Experimentally, Mg2Ni (hexagonal, P6222) has a density of 3.43 g/cm³ (calculated from unit cell). We ran DFT (LDA) on Mg2Ni (Fm-3m) and found that its density is 3.312 g/cm³, its mean distance to the nearest neighbour is 2.595 Å, its lattice constant a is 5.992 Å and its shortest distance from Ni to another atom is 2.595 Å.

When ordered AgScTe₀.₅Se₁.₅ (No. 42) is calculated with DFT-PBEsol, the lowest optical phonon at the zone centre (negative if imaginary) is 10.72 cm⁻¹.

When TaNb₅C₆ (No. 174) (biaxially strained by +1% in the (0001) plane) is calculated with DFT-PBEsol, the volume is 12.1 Å³ per atom.

As measured, unstrained EuTe (Fm-3m) has a volume of 35.68 Å³/atom (diffraction). When EuTe (Fm-3m) (-1% uniaxial strain along [111]) is calculated with DFT-PBEsol, the volume is 32.2 Å³ per atom.

When HfTaN2 (P-6m2) is calculated with DFT-PBE, the lowest optical phonon at the zone centre (negative if imaginary) is 113.9 cm⁻¹.

As measured, Ga2AlN3 (alloy, P63mc) has a band gap of 4.09 eV (film, photoluminescence peak). We ran HSEsol on Ga₂AlN₃ (No. 156) (P3m1 site ordering, fraction of unlike pairs = 17%) and found that its calculated smallest direct gap is 3.653 eV.

When NbW₂ReTe₈ (No. 25) is calculated with rev-vdW-DF2, the volume is 25.9 Å³ per atom.

We ran TPSS on hexagonal close-packed Zn (-1% [0001] uniaxial strain) and found that its density of states within about 0.2 eV of the Fermi level is 0.197 states/eV per atom and its mean Fermi velocity is 14.58 10⁵ m/s.